DFT results

Crystal; Space group; System; observed; Method; Remark; Result
SrAg2ZrF8; I4/mmm; -; -; DD-r2SCANH with spin-orbit coupling; -; smallest vertical gap relative to the band gap Eg, both from DD-r2SCANH 0.00 eV
LiPdCu₂; P4/mmm; -; -; phonons alone in r2SCAN, at 300 K; -; electron mean free path λ at 300 K (r2SCAN) 28.3 nm
Nb₂TcAl; Fm-3m; -; -; DFT (PBEsol); -; formation energy per atom -0.10 eV atom⁻¹
Ba₂LaSbO₆; R-3; -; -; HSE06 hybrid DFT; -; formation energy per atom -2.67 eV atom⁻¹
LaRu2Si2; P4/nmm; -; -; r2SCAN meta-GGA; -; V/N 17.6 Å3/atom
RePt₆Cu₂; P-3m1; wavelength: 633, thickness: 10; -; PBEsol, from the optical spectrum; -; ħω_p (Drude) 6.43 eV
gold dichloride (AuCl₂); P-1; -; -; rev-vdW-DF2; -; calculated electronic band gap 0.74 eV
HgPSe₂S; P-1; -; -; r2SCAN+rVV10; -; net magnetization 0.00 μB/atom
Ba2ZnSe3; Pnma; -; -; Pollmann-Büttner model on r2SCAN+rVV10, with the ions' screening; -; "phonon-screened direct-exciton binding energy Eb 0.0610 eV; radius of the direct exciton with lattice screening 11.4 Å"
Pt3Sb; I4/mmm; -; -; r2SCAN meta-GGA; -; "D_calc 17.42 g/cc; density of states at the Fermi level 0.14 per eV per atom"
LiScMg₂Sn₂; P-4m2; -; -; r2SCAN meta-GGA; -; formation energy per atom -0.38 eV atom⁻¹
Ba₅O₄S; C2/m; -; -; rev-vdW-DF2; -; V/N 23.3 Å3/atom
cesium palladium(IV) bromide (Cs₂PdBr₆); P-3m1; -; -; r2SCAN+rVV10; -; V/N 32.9 Å3/atom
gallium(III) phosphate (GaPO₄); I-4; -; GaPO4 (P3121): volume = 12.60 Å³/atom (173 K, diffraction); HSE06 hybrid DFT; -; V/N 15.4 Å3/atom
copper monobromide (CuBr); P4/nmm; -; CuBr (F-43m): formation enthalpy = -104.6 kJ/mol (298 K); r2SCAN meta-GGA; -; formation energy per atom -0.33 eV atom⁻¹
Ti2PoS3; P-6m2; -; -; rev-vdW-DF2; -; formation energy per atom -1.13 eV atom⁻¹
TlLaO2; R-3m; -; -; HSE06 hybrid DFT; without LO-TO splitting; highest phonon wavenumber at q = 0 (without LO–TO splitting) 421 cm^-1
KMgScTe3; Cmcm; -; -; r2SCAN, of the electrons alone; -; "index of refraction 2.529; Δn 0.501"
Mg5TaO3N3; P31m; -; -; r2SCAN+rVV10; -; net magnetization 0.00 μB/atom
SrMn₂N₂; I4/mmm; -; -; r2SCAN meta-GGA; -; "maximum local magnetic moment 3.21 μ_B; magnetization 0.00 T; energy of the lowest non-ferromagnetic order relative to the ferromagnetic state -592 meV per magnetic atom"
KWSe2; P-1; -; -; r2SCAN meta-GGA; -; calculated minimum direct band gap 0.71 eV
LiSbS₂; Fdd2; -; -; HSE06 hybrid DFT; -; calculated minimum direct band gap 0.95 eV
CdSb₂S₃I₂; C2/m; -; -; r2SCAN+rVV10; -; calculated electronic band gap 1.41 eV
antifluorite Li2Te; Fm-3m; -; -; HSE06 hybrid DFT; -; calculated minimum direct band gap 4.04 eV
tetragonal sodium orthophosphate; -; -; -; r2SCAN meta-GGA; -; V/N 12.7 Å3/atom
InOI; Pmmn; -; -; HSE06+D3; -; calculated electronic band gap 2.21 eV
NaHg; P4/mmm; -; NaHg (Cmcm): volume = 25.26 Å³/atom (diffraction); r2SCAN meta-GGA; -; V/N 24.8 Å3/atom
La2Ni2Sn; Immm; -; -; r2SCAN meta-GGA; -; formation energy per atom -0.53 eV atom⁻¹
ThIrAu; P4/nmm; -; -; r2SCAN meta-GGA; -; net magnetization 0.00 μB/atom
KBaSb; F-43m; -; -; r2SCAN meta-GGA; -; net magnetization 0.00 μB/atom
LaOBr3; P21; -; -; r2SCAN+rVV10 with independent particles and HSE06's gap, at long wavelengths; -; "Δn(ω→0) in the IPA 0.713; index of refraction n(λ → ∞) at the independent-particle level 2.24"
CaCu4P2; P42/mnm; -; -; r2SCAN meta-GGA; -; formation energy per atom -0.51 eV atom⁻¹